{"compound": "Zr3TaC4", "space_group": "Pm-3m", "method": "r²SCAN", "formation energy from the elements [eV atom⁻¹]": -0.93}
{"compound": "α-bismuth iron oxide(10-14) slab", "method": "r2SCAN+U", "specific surface energy [J/m^2]": 1.02}
{"compound": "quadruple perovskite CaCu3V4O12(321) slab", "method": "r²SCAN", "specific surface energy [J/m^2]": 1.06}
{"compound": "BaMg3Ga", "space_group": "P21/m", "method": "r²SCAN", "modulus of rigidity [GPa]": 19, "tensile modulus [GPa]": 46}
{"compound": "Mn7SbO8(AsO4)", "space_group": "Imma", "system": "neutral point defect V_O", "method": "r2SCAN+U", "M_tot(with vacancy) − M_tot(pristine) [Bohr magnetons]": 0.00}
{"compound": "L12-ordered CoPd3(221) slab", "method": "r²SCAN", "electron work function [eV]": 4.72}
{"compound": "Rh5Ga6(100) slab", "space_group": "Immm", "method": "r²SCAN", "electron work function [eV]": 4.80}
{"compound": "La2SbH3", "space_group": "C2/m", "method": "HSEsol", "calculated direct band gap [eV]": 1.22, "ρ [g/cm3]": 6.14, "energy relative to competing phases [meV atom⁻¹]": 5}
{"compound": "ZnBeTe2", "space_group": "P-4m2", "method": "G0W0 with spin-orbit coupling", "calculated band gap Eg [eV]": 2.74}
{"compound": "KTaO3", "space_group": "Pm-3m", "method": "HSE", "calculated direct band gap [eV]": 4.23, "lab value": "smallest direct gap 4.15 eV (295 K, spectroscopic ellipsometry)"}
{"compound": "CoSb3C8N8H20F24", "space_group": "P1", "method": "r2SCAN+rVV10", "remark": "the magnetic order is undecided", "largest local moment [Bohr magnetons]": 1.40, "magnetisation μ0M [T]": 0.04, "energy change from FM to the most stable non-FM ordering [meV per magnetic atom]": 0.0}
{"compound": "B2 TmIr", "method": "r²SCAN", "modulus of rigidity [GPa]": 51, "tensile modulus [GPa]": 137}